Simulation summary

- TiFeAs (P-62m): WC (remark: doubtful: it includes the strain energy of another functional's geometry) formation energy per atom -0.75 eV per atom
- GaVO4 (C2/m): LAK (remark: doubtful: it includes the strain energy of another functional's geometry) formation energy per atom -2.42 eV per atom
- NaCa2Fe2N3 (Cc): r²SCAN (remark: doubtful) formation energy per atom -0.63 eV per atom
- KRbSn2O3 (R-3m): HSE06 formation energy per atom -1.45 eV per atom
- Au2SnBi (Pmmn): GGA-PBEsol formation energy per atom -0.14 eV per atom
- Al6Te2Se3S (P3m1): r2SCAN+D3(BJ) formation energy per atom -0.68 eV per atom
- Hf2TiSe6 (R-3): rev-vdW-DF2 formation energy per atom -1.27 eV per atom
- Pt3HgIn2 (P4/mmm): mBEEF formation energy per atom -0.25 eV per atom
- CdAlF5 (Immm): HSE06 formation energy per atom -3.13 eV per atom
- Ca3SiO5 (I4/mcm): LDA (remark: doubtful: it includes the strain energy of another functional's geometry) formation energy per atom -3.43 eV per atom [experiment: Ca3SiO5 (phase not stated): formation enthalpy -688.1 kcal/mol (single crystal, 298 K)]
- W2N3Cl3 (Pm): rVV10 formation energy per atom -0.52 eV per atom
- K2CdCl4 (C2/m): GGA-PBEsol formation energy per atom -1.62 eV per atom
- BiScTe3 (R3m): GGA-PBEsol formation energy per atom -0.34 eV per atom
- ZnIn3AsTe4 (P1): PET-OMAD-S (machine-learned potential) formation energy per atom -0.29 eV per atom
- CsCdBiBr6 (P-31c): HSE06 formation energy per atom -1.21 eV per atom
- NaAlSe2 (P-3m1): PBEsol+D3(BJ) formation energy per atom -1.10 eV per atom
- Ba2PtIrSb2 (P-6m2): GGA-PBEsol formation energy per atom -0.70 eV per atom
- GeHf6C6Sn (R3m): SevenNet-0 (machine-learned potential) formation energy per atom -0.12 eV per atom
- Pt2Sn3 (P63/mmc): GGA-PBEsol formation energy per atom -0.54 eV per atom
- BeZnHgSe3 (Cm): r²SCAN formation energy per atom -0.64 eV per atom
- CrCu3 (Pm-3m): HSE06 (remark: not the ground state; doubtful: it includes the strain energy of another functional's geometry) formation energy per atom 0.11 eV per atom
- Cd2Hg2SeTe3 (P1): LDA (remark: doubtful: it includes the strain energy of another functional's geometry) formation energy per atom -0.21 eV per atom
- FeNiAl2 (P4/mmm): LDA (remark: doubtful: it includes the strain energy of another functional's geometry) formation energy per atom -0.58 eV per atom [experiment: AlFe0.5Ni0.5 (alloy, Pm-3m): formation enthalpy -89 kJ/mol (high-temperature direct synthesis calorimetry)]
- Hf6NO (R-3): HSE06 formation energy per atom -1.20 eV per atom
- Al7P2AsSb4 (R3m): r²SCAN formation energy per atom -0.37 eV per atom
- Lu2S2Te (Immm): r²SCAN formation energy per atom -2.08 eV per atom
- Pb4Sn2Se5Te (P3m1): GGA-PBEsol formation energy per atom -0.47 eV per atom
- Y2PdZn (P4/mmm): r²SCAN formation energy per atom -0.66 eV per atom
- Sr3MoSe6 (C2/m): revTPSS (remark: doubtful: it includes the strain energy of another functional's geometry) formation energy per atom -1.17 eV per atom
- Mn3Fe2Co (Cm): BEEF-vdW (remark: doubtful: it includes the strain energy of another functional's geometry) formation energy per atom 0.12 eV per atom
- Ta2V3W (R-3m): PET-OMAD-S (machine-learned potential) formation energy per atom -0.10 eV per atom
- Ga4AlN2As3 (Imm2): GGA-PBEsol formation energy per atom -0.28 eV per atom